Calculated properties

compound & symmetry & case & method & remark & result & expt. \\
\hline
Heusler MnCo₂Sb & Fm3̄m & - & PET-OMat-S (machine-learned potential) & - & Voigt–Reuss–Hill shear modulus 68.25 GPa; E_VRH 178.0 GPa; second-order elastic constant C11 202.6 GPa; second-order elastic constant C12 125.6 GPa; second-order elastic constant C44 100.1 GPa; polycrystalline Poisson's ratio ν (Hill average) 0.304 & - \\
GaSb (gallium(III) antimonide) & R3̄m & at 2 GPa & r2SCAN & - & enthalpy relative to the wurtzite phase 74.84 meV atom⁻¹ & - \\
Ti₂CS₂ & I4/mmm & -0.5% biaxial strain in the (001) plane & r2SCAN+rVV10 & doubtful & electronic DOS in a window of about ±0.2 eV centered on the Fermi energy 0.187 states/eV per atom & - \\
Na3CrF7 & Cm & - & PBE+U & - & largest local spin magnetic moment μ_spin 2.110 Bohr magnetons & - \\
chalcopyrite silver selenogallate & - & - & PBE & without LO-TO splitting & highest-frequency Γ mode without LO–TO splitting 225 1/cm & highest zone-centre phonon 254.8 cm⁻¹ (Raman scattering) \\
orthorhombic MgGeN2 & Pna21 & +3% biaxial strain in the (001) plane & PBEsol & - & electron band mass 0.23 m0 & - \\
t-hafnium(IV) oxide & - & - & LDA & - & computed energy gap 4.49 eV & HfO2 (phase not stated): band gap 5.8 eV (approximate) \\
CoSi (cobalt monosilicide) & F4̄3m & - & TPSS & - & electronic DOS in a window of about ±0.2 eV centered on the Fermi energy 0.474 states/eV per atom; average Fermi velocity 6.011 10⁵ m/s & - \\
Sr₂H₂ClBr & P4mm & at 16 GPa & PBEsol & - & total (electronic + ionic) dielectric constant 7.0 & - \\
B2 CuZr & - & - & PBEsol & - & electronic DOS in a window of about ±0.2 eV centered on the Fermi energy 1.346 states/eV per atom; average Fermi velocity 3.000 10⁵ m/s; spin polarization ratio near the Fermi energy -3.11 %; largest local spin magnetic moment μ_spin 0.085 Bohr magnetons; ΔE (vs. Cm phase) 37.12 meV atom⁻¹ & - \\
hafnium zirconium selenide Hf₄ZrSe₁₀ & P3̄m1 & - & LDA & doubtful: it includes the strain energy of another functional's geometry & formation energy -1.33 eV atom⁻¹ & - \\
hafnium tantalum carbide HfTa₂C₃ & P3̄m1 & -0.5% uniaxial strain along [1-100] & PBE & - & electronic DOS in a window of about ±0.2 eV centered on the Fermi energy 0.269 states/eV per atom; strain energy 0.430 meV atom⁻¹; axial stress under uniaxial loading (tensile positive) -2.473 GPa & - \\